| Compound | Symmetry | System | Functional | Remark | Result | experimental value |
|---|---|---|---|---|---|---|
| Ga₃PAs₂ | #156 | ordered, space group P3m1, 17% unlike pairs | DFT-r2SCAN | doubtful: it includes the strain energy of another functional's geometry | energy relative to the P3m1 order with 33% unlike pairs -0.105 meV/atom | - |
| PbZnSeTe | #156 | - | DFT-PBEsol | - | lowest optical phonon at the zone centre (negative if imaginary) 18.40 cm⁻¹ | - |
| HfZr₃O₈ | #115 | +0.8% [110] uniaxial strain | PET-OMat-S (machine-learned potential) | - | energy relative to the unstrained cell 0.888 meV/atom; uniaxial stress, positive in tension 3.124 GPa | - |
| Fe₂PtPdNi₈ | #10 | +1% equibiaxial strain in (001) | PET-OMat-S (machine-learned potential) | - | energy relative to the unstrained cell 2.351 meV/atom; mean in-plane stress, positive in tension 3.186 GPa | - |
| Mn₂Sb | #129 | AFM stacking of FM (110) layers | DFT-PBEsol | - | density of states within about 0.2 eV of the Fermi level 0.833 states/eV per atom; spin polarisation near the Fermi level 18.74 %; largest spin moment on one atom 3.055 μB; energy relative to the ferromagnetic start -127.4 meV per Mn atom | Mn2Sb (P4/nmm): ordered moment 2.13 μB (single crystal, for Mn, single-crystal neutron diffraction extrapolated to 0 K) |
| 2H-BaMnO₃ | #194 | - | PBEsol+U | not the ground state | theoretical band gap 1.5 eV | - |
| SnSi5Ge6 | Cm | - | DFT-PBE | - | lattice constant a 13.35 Å; lattice constant b 4.022 Å; lattice constant c 11.41 Å; density 4.167 g/cm³; mean distance to the nearest neighbour 2.434 Å; β of the conventional cell 115.3 ° | - |
| W₂SSe₃ | #156 | - | PET-MAD-S 1.6+D3(BJ) (machine-learned potential) | - | volume 20 Å³ per atom | - |
| BAs | P-6m2 | - | HSE06@PBE | - | theoretical smallest direct gap 1.092 eV | BAs (F-43m): smallest direct gap 4.12 eV (298 K, ellipsometry) |
| Zr₂V₃W₄Mo | #35 | - | DFT-r2SCAN | - | formation energy 0.1 eV per atom | - |
| GeSi₅C₆ | #156 | fixed SnSi₅C₆ cell | GFN1-xTB (tight binding) | - | hole mass (harmonic mean over directions) 0.899 m_e | - |
| ScNbNi2 | Pm | -1.2% uniaxial strain along [100] | PET-OMat-S (machine-learned potential) | - | volume 15 Å³ per atom | - |
| Cd₃SeTe₂ | #119 | +1.6% (001) biaxial strain, out-of-plane dimension fixed | DFT-PBEsol | - | mean distance to the nearest neighbour 2.763 Å; shortest distance from Se to its first shell of neighbours 2.701 Å; longest distance from Se to its first shell of neighbours 2.701 Å | - |
| PbMgS₂ | #160 | - | DFT (LDA) | - | density 4.561 g/cm³; mean distance to the nearest neighbour 2.513 Å; lattice constant a 4.028 Å; lattice constant c 22.98 Å; mean distance from the Mg site to its 4 nearest neighbours 2.439 Å | - |
| NaZnGa8 | C2/m | - | DFT-PBEsol | - | formation energy 0.0 eV per atom | - |
| CuAlO₂ | #166 | fixed CuRhO₂ cell | DFT-PBEsol | without LO-TO splitting | highest zone-center phonon 662 cm⁻¹ | unstrained CuAlO2 (delafossite, R-3m): highest zone-centre phonon 767 cm⁻¹ (powder, Raman spectroscopy) |
| SiGe | Cc | - | DFT-HSE06 | doubtful: the step to a band edge, which was taken from another method's bands, may not hold here | theoretical band gap 0.8 eV | Si0.5Ge0.5 (alloy, amorphous): optical gap 1.43 eV (film, hydrogenated a-Si,Ge:H, about 50 at.% Ge, magnetron sputtered, Tauc plot) |
| WSe₂ | - | atomically thin sheet, fixed WS₂ cell | DFT-PBE | - | mean distance to the nearest neighbour 2.527 Å; height between the outermost atoms 3.465 Å; mean distance from the Se site to its 3 nearest neighbours 2.527 Å | - |
| WTeO₆ | #148 | - | DFT-PBEsol | - | formation energy -1.6 eV per atom | - |
| NaMnAs | #129 | shear strain of +6.75% between the [110] and [001] directions | DFT-PBE | - | largest spin moment on one atom 3.427 μB; energy relative to the unstrained cell 6.547 meV/atom; shear stress 1.560 GPa | unstrained NaMnAs (PbFCl type, P4/nmm): ordered moment 4.01 μB (for Mn, extrapolated to 0 K) |
| Zr₃Mn₃Bi₂ | #155 | ferromagnetic configuration | AM05 | doubtful: it includes the strain energy of another functional's geometry | formation energy 0.1 eV per atom | - |
| SrSnO₃ | #127 | - | DFT-PBE | - | lattice constant a 5.745 Å; lattice constant c 4.181 Å; density 6.122 g/cm³; mean distance to the nearest neighbour 2.190 Å; shortest distance from Sr to its first shell of neighbours 2.626 Å; longest distance from Sr to its first shell of neighbours 2.872 Å | SrSnO3 (orthorhombic, Pnma): density 6.56 g/cm³ (powder, X-ray density) |
| TaNbVN3 | P3m1 | - | SevenNet-0 (machine-learned potential) | - | volume 11 Å³ per atom | - |
| KLuSTe | #160 | - | DFT-PBE | - | formation energy -1.6 eV per atom | - |